CoNiCu in I4mm, (110) surface, 5.3 Å film | GGA-PBE | average nearest-neighbour interatomic distance: 2.446 Å | height difference between the highest and lowest nuclei in the film: 3.590 Å | shortest interatomic contact: 2.391 Å
CsHfBr3 in P63/mmc | GGA-PBE | electronic DOS in a window of about ±0.4 eV centered on the Fermi energy: 0.432 states/eV per atom
MnCu in R-3m, (11-20) surface, 6.4 Å film | GGA-PBE (remark: not the ground state) | average nearest-neighbour interatomic distance: 2.555 Å | height difference between the highest and lowest nuclei in the film: 5.567 Å | shortest interatomic contact: 2.509 Å
ZrSnS4 in P2/m | PBE+D3(BJ) | atomic volume: 22.1 Å³ per atom
nickel germanide (NiGe) in R-3m, (11-20) face, d_slab = 7.0 Å | GGA-PBEsol | average nearest-neighbour interatomic distance: 2.404 Å | height difference between the highest and lowest nuclei in the film: 5.744 Å | shortest interatomic contact: 2.288 Å
PtNi in P-6m2 | GGA-PBEsol | electronic DOS in a window of about ±0.2 eV centered on the Fermi energy: 1.694 states/eV per atom | spin polarisation in the vicinity of the Fermi level: -74.31 % | largest atomic spin magnetic moment: 0.801 Bohr magnetons [experiment: Ni0.5Pt0.5 (alloy, Fm-3m): ordered moment = 0.28 μB (for Ni, magnetic diffuse neutron scattering)]
ZrHf5CN5 in P1 | GGA-PBEsol | electronic DOS in a window of about ±0.4 eV centered on the Fermi energy: 0.290 states/eV per atom
NiPdGeSi(100) surface in Pmn21, d_slab = 10.1 Å | GGA-PBE | average nearest-neighbour interatomic distance: 2.359 Å | height difference between the highest and lowest nuclei in the film: 8.520 Å | shortest interatomic contact: 2.215 Å
zinc selenide (ZnSe), film, in (110) orientation,, around 8 angstroms thick, outermost selenium swapped out for tellurium | GGA-PBEsol | VBM depth below vacuum: 5.02 eV
sillimanite (Al2SiO5) in Pnma, substitutional Zn impurity at the Al site (Zn_Al) (6-fold site), 1 in every 8 substituted | GGA-PBEsol | net magnetic moment of the simulation cell (spin only): 0.990 Bohr magnetons | largest atomic spin magnetic moment: 0.162 Bohr magnetons
AlGa2ScO6 in Cm, neutral Ga monovacancy (V_Ga) (site 1 of 2), 30-site supercell, all Δμ = 0 relative to the elemental phases | LDA (remark: doubtful: it includes the strain energy of another functional's geometry) | defect formation enthalpy ΔHf: 8.74 eV
GaIn3P2As2 in R3m, substitutional Si impurity at the As site (Si_As) (next to 3 Ga and 1 In), 1 in every 8 substituted | PET-OMat-S (machine-learned potential) | substitution energy: 1.18 eV
BiSbS3 in R3m, 2D slab, 3 layers thick | PBE+D3(BJ) | average nearest-neighbour interatomic distance: 2.735 Å | thickness t measured between outermost atomic centres: 24.88 Å | average layer-to-layer distance: 9.159 Å
Co2Fe3(0001) surface in R-3m, d_slab = 12.3 Å | LDA | electronic DOS in a window of about ±0.2 eV centered on the Fermi energy: 0.965 states/eV per atom | spin polarisation in the vicinity of the Fermi level: -34.52 % | largest atomic spin magnetic moment: 2.484 Bohr magnetons
TaVC in P3m1 | r²SCAN | a-axis length: 3.013 Å | length of lattice vector c: 4.727 Å
antimony(III) telluride (Sb2Te3) in Pnma | PET-OMat-S+D3(BJ) (machine-learned potential) | modulus of rigidity (Hill average): 10.00 GPa | Young's modulus (Voigt–Reuss–Hill average): 26.81 GPa | ν_VRH: 0.341 [experiment: Sb2Te3 (R-3m): shear modulus = 18 GPa (polycrystal, 300 K, resonant ultrasound), Young's modulus = 45 GPa (polycrystal, 300 K, resonant ultrasound)]
tungsten phosphide (WP) in I41md, (110) face, d_slab = 3.4 Å | WC (remark: doubtful: it includes the strain energy of another functional's geometry) | E_surf: 2.19 J m-2
beta-silver iodide in P63mc, substitutional Te impurity at the I site (Te_I), 1 in every 18 substituted | PET-OMat-S+D3(BJ) (machine-learned potential) | substitution energy: 1.29 eV
HgZnTe2 in R3m | GGA-PBEsol | a-axis length: 4.438 Å | length of lattice vector c: 21.81 Å | theoretical density: 6.979 g/cm^3 | average nearest-neighbour interatomic distance: 2.674 Å | shortest interatomic contact: 2.619 Å
RbBS3 in P21/c | PET-MAD-S 1.6+D3(BJ) (machine-learned potential) | atomic volume: 22.7 Å³ per atom [experiment: volume = 23.33 Å³/atom (diffraction)]
tetratantalum hafnium pentacarbide (HfTa4C5) in R-3m, substitutional Ti impurity at the Hf site (Ti_Hf), 1 in every 4 substituted | r²SCAN | a-axis length: 3.170 Å | length of lattice vector c: 38.78 Å | doped-site bond distance d_avg, averaged over the 6 nearest neighbours: 2.244 Å | relative change in volume per atom: -0.847 %
ZnMgCdO3 in Cm | GGA-PBE (remark: doubtful) | direction-averaged hole mass mh (harmonic mean): 0.660 m₀
rhombohedral germanium selenide in R3m | optB88-vdW | atomic volume: 23.9 Å³ per atom [experiment: GeSe (Pnma): volume = 22.91 Å³/atom (diffraction)]
niobium(V) oxide (Nb2O5) in Pmmn, (010) face, d_slab = 19.3 Å | PBE0@PBE | VBM depth below vacuum: 7.40 eV [experiment: Nb2O5 (phase not stated): ionisation energy = 7.79 eV]
AlScN2(11-20) surface in P3m1, d_slab = 8.3 Å | revPBE (remark: doubtful: it includes the strain energy of another functional's geometry) | E_surf: 1.25 J m-2
Ga4Te3Se in P3m1, substitutional Br impurity at the Te site (Br_Te) (site 2 of 3), 1 in every 12 substituted | r²SCAN+D3(BJ) (remark: doubtful) | substitution energy: 0.36 eV
SnPb2SSe2(11-20) surface in P3m1, d_slab = 4.3 Å | GGA-PBE | E_surf: 0.15 J m-2
Mg2BrCl3, sheet | rSCAN | mixing energy relative to isostructural MgCl2 and MgBr2 sheets: 10.93 meV/atom
In4CdZnO8 in F-43m | GGA-PBE | CBM effective mass: 0.16 m₀
MgZnO2 in P3m1, neutral O vacancy (next to 3 Mg and 1 Zn), 36-atom cell, from the pure elements | SevenNet-0+D3(BJ) (machine-learned potential) | defect formation enthalpy ΔHf: 6.26 eV
Al2GaInP4(010) surface in Cm, d_slab = 9.9 Å | GGA-PBE | E_vac − E_CBM: 4.37 eV
Ru3Co in Imm2, (100) surface, 4.0 Å film | GGA-PBEsol | WF: 4.50 eV